Calculated properties

Ag$_{2}$MnZrSe$_{4}$ [Fmm2, no. 42] was studied in PBEsol+DMFT, where its theoretical band-gap energy equals 1.77 eV.
CuAlSe$_{2}$ [P3m1, no. 156] was studied in PET-MAD-S 1.6 (machine-learned potential) (remark: without LO-TO splitting), where its highest Γ-point phonon frequency equals 432 cm-1.
ZnSiAsSb [Cc] was studied in r²SCAN, where its volume equals 24.3 A^3/atom.
ScAlO3 [R-3c] was studied in LDA, where its formation energy from the elements equals -3.63 eV atom⁻¹.
Cu$_{2}$GaAsSe$_{4}$ [I$\bar{4}$2m, no. 121] was studied in LDA (remark: without LO-TO splitting), where its highest Γ-point phonon frequency equals 237 cm-1.
Within GAM, MnGaGe [P4/nmm, no. 129] (sheared by +0.75% between the [110] and [001] axes) is found to have a mean density of states in a window of roughly ±0.2 eV centred on E$_{F}$ of 0.559 states/eV per atom, a spin polarisation of the electronic states near the Fermi level of -25.64 %, a largest local magnetic moment (spin contribution) of 3.284 μB, an E$_{strained}$ − E$_{unstrained}$ of 0.168 meV/atom and a tangential stress of 0.446 GPa. In experiments on unstrained MnGaGe (Cu2Sb type, P4/nmm), the ordered moment is 1.66 μB (for Mn, M(I) site).
Mg3NbIr4 [P4/mmm] was studied in SevenNet-0 (machine-learned potential), where its lowest zone-center optical phonon frequency (negative if imaginary) equals 56.13 cm-1.
Within HISS, HfV$_{2}$O$_{4}$ [I4$_{1}$/amd, no. 141] is found to have a theoretical lowest direct band-gap energy E$_{dir}$ of 4.652 eV and a largest local magnetic moment (spin contribution) of 2.331 μB.
Within r²SCAN, Y$_{2}$ScGa$_{6}$ [P6/mmm, no. 191] is found to have a mean density of states in a window of roughly ±0.2 eV centred on E$_{F}$ of 0.395 states/eV per atom.
LiH [R3m] (-1.5% biaxial strain in the (0001) plane) was studied in GGA-PBEsol, where its lowest zone-center optical phonon frequency (negative if imaginary) equals 225.8 cm-1, its average high-frequency dielectric constant equals 4.409, its isotropically averaged refractive index n(λ → ∞) equals 2.100 and its n$_{e}$ − n$_{o}$ equals 0.037. As measured, unstrained LiH (Fm-3m) has an electronic permittivity of 3.61 and a refractive index of 1.9 (prism indices at 436-589 nm extrapolated to infinite wavelength).
Within AM05+U+SOC, EuAgSn3 [I4mm] is found to have a magnetic moment of 1.40 Bohr magnetons per atom.
Sr2C3 [Pnnm] was studied in r²SCAN (remark: without LO-TO splitting), where its highest Γ-point phonon frequency equals 1654 cm-1.
Within HSE, Mg2NiCu [Fm-3m] is found to have a volume of 14.7 A^3/atom.
Within rMS-RPBEl, Ba$_{2}$MnO$_{3}$ [Immm, no. 71] (cell parameters taken from Sr$_{2}$MnO$_{3}$) is found to have a magnetic moment of 0.53 Bohr magnetons per atom.
Ga3BP4 [R3m] (at 5 GPa) was studied in r²SCAN, where its volume equals 17.3 A^3/atom.
LaYAuPd [F$\bar{4}$3m, no. 216] was studied in GGA-PBEsol, where its volume equals 23.3 A^3/atom.